Crystal; Symmetry; System; Functional; Remark; Result; expt.
3C-gallium monophosphide; -; under biaxial strain of +2.4% in the (001) plane; PBE+D3; -; lowest optical phonon frequency at Γ (imaginary shown as negative) 347.3 cm-1; -
Ga2AlBN4; Cm, #8; at 1.5 gigapascals; DFT (PBE); -; theoretical smallest direct gap 1.975 eV; -
Cd4CI4; I4/mmm, #139; -; SevenNet-l3i5 (machine-learned potential); -; formation enthalpy 0.13 eV per atom; -
Hf6BiSb; P-6m2, #187; -; rSCAN; doubtful: it includes the strain energy of another functional's geometry; formation enthalpy -0.11 eV per atom; -
Cd4CoO5; C2/m, #12; -; PBE+U; -; net magnetization 0.00 μ_B/atom; -
Sc2GaN3; I4/mmm; -; SevenNet-l3i5 (machine-learned potential); -; bulk modulus K 199 GPa; -
Zn2TiGeO6; R3; -; rigid-ion Morse (force field); -; "G_VRH 79.88 GPa; polycrystalline Young's modulus (Hill) 208.4 GPa; elastic tensor component C11 356.8 GPa; elastic tensor component C12 139.9 GPa; elastic tensor component C13 82.92 GPa; elastic tensor component C33 294.8 GPa"; -
Sb2OS2 (antimony oxysulfide); -; two-dimensional (2D) nanosheet, ΔL/L_0 = +4.8% along the in-plane direction orthogonal to a shortest lattice vector, other dimensions clamped; LAK; -; theoretical bandgap 2.51 eV; -
La4LuSc3O12; P-1; +3% shear strain between [010] and [100]; DFT (PBE); -; theoretical bandgap 3.80 eV; -
Mo3CrN4; P-3m1, #164; -0.8% strain applied along the [1-100] axis; r2SCAN meta-GGA; -; "near-Fermi-level density of states (DOS, window half-width ≈ 0.2 eV) 0.564 states/eV per atom; strain energy E_s 0.952 meV/atom; uniaxial stress (tension positive) -4.099 GPa"; -
SrHfMoO6; F-43m, #216; -; DFT (PBE); doubtful; harmonic mean of the directional hole effective masses 1.548 mₑ; -
ordered Mg0.5Zn0.5Te; P3m1, #156; -; DFT (PBEsol); -; lowest optical phonon frequency at Γ (imaginary shown as negative) 36.57 cm-1; -
Bi3SbSe6; -; two-dimensional (2D) nanosheet, uniaxial strain of +2% in the sheet plane, transverse to the shortest primitive vector; DFT-LDA; -; theoretical smallest direct gap 0.947 eV; -
Ti; I4/mmm; -; PW91; -; average volume per atom 17.3 Å³/atom; Ti (P63/mmc): volume 17.64 Å³/atom (diffraction)
Co3Pd3Sb2; P4mm, #99; cell parameters taken from Co3Ni3Sb2; DFT (PBEsol); -; "average distance from each atom to its closest neighbor 2.508 Å; mean distance between the palladium site and the 12 closest atoms 2.641 Å"; -
HfO2 (hafnium(IV) oxide); P42/nmc, #137; -; DFT (PBEsol); -; "crystallographic density D_x 10.63 g/cm3; average distance from each atom to its closest neighbor 2.061 Å; cell length a 3.567 Å; cell parameter along the c axis 5.166 Å; minimum nearest-neighbour distance for Hf 2.061 Å"; HfO2 (phase not stated): density 10.1 g/cm³
ordered In0.5Ga0.5As0.5Sb0.5; R3m, #160; cell parameters taken from InGaPSb; DFT (PBEsol); -; "average distance from each atom to its closest neighbor 2.560 Å; mean distance between the arsenic site and the 4 closest atoms 2.541 Å"; -
ordered Sn0.125Si0.375Ge0.5; P-43m, #215; -; DFT (PBE); without LO-TO splitting; highest phonon wavenumber at q = 0 (without LO–TO splitting) 373 cm-1; -
Ti3Cu2Al2; I4mm, #107; under biaxial strain of -4.5% in the (001) plane; r2SCAN meta-GGA; -; "near-Fermi-level density of states (DOS, window half-width ≈ 0.2 eV) 0.652 states/eV per atom; strain energy E_s 31.02 meV/atom; ⟨σ_∥⟩ (tension positive) -7.444 GPa"; -
Li2ZrMoO6; R3; at 5 GPa; DFT (PBE); -; average volume per atom 10.6 Å³/atom; -
ordered Sn0.75Si0.25O2; C2/m, #12; -; r2SCAN meta-GGA; -; "shortest Sn nearest-neighbour distance 1.999 Å; d_max from Sn to its first coordination shell 2.099 Å"; -
FeAl; Pm-3m; -0.8% biaxial strain in the (001) plane; DFT-LDA; -; net magnetization 0.35 μ_B/atom; -
Fe6PdPt; P4/mmm, #123; -; DFT (PBE); doubtful: it includes the strain energy of another functional's geometry; formation enthalpy 0.02 eV per atom; -
L12 TiCo3; Pm-3m, #221; -; PET-OMat-S (machine-learned potential); -; lowest optical phonon frequency at Γ (imaginary shown as negative) 190.5 cm-1; -
Na2TeO3 (sodium tellurate(IV)); Pma2, #28; +1.5% strain applied along the [100] axis; PET-OMAD-S (machine-learned potential); -; average volume per atom 15.8 Å³/atom; unstrained Na2TeO3 (P21/c): volume 14.67 Å³/atom (diffraction)
MoS2 (moly disulfide); -; two-dimensional (2D) nanosheet, cell parameters taken from MoSe2; MS2; -; E_vac − E_VBM 5.92 eV; -
Fe2Co3Pt3; P4mm, #99; -; LAK; -; average volume per atom 13.7 Å³/atom; -
ordered Rb0.25Cs0.75Br0.25I0.25Cl0.5; P4/mmm, #123; -; HSE06@PBE; -; theoretical smallest direct gap 5.168 eV; -
TaMo2Cu2Al6; Cm; -; BLYP; -; near-Fermi-level density of states (DOS, window half-width ≈ 0.4 eV) 0.478 states/eV per atom; -
ordered Ge0.25Si0.75O2; P3, #143; -; PW91; -; harmonic mean of the directional hole effective masses 1.834 mₑ; -
SrAg2Si2; I4/mmm, #139; (001) biaxial strain, ε_∥ = +3%, ε_⊥ = 0; RPBE; -; near-Fermi-level density of states (DOS, window half-width ≈ 0.2 eV) 0.320 states/eV per atom; -
Sr3HfSnO7; I4mm; -; CHGNet 0.3.0 (machine-learned potential); without LO-TO splitting; highest phonon wavenumber at q = 0 (without LO–TO splitting) 675 cm-1; -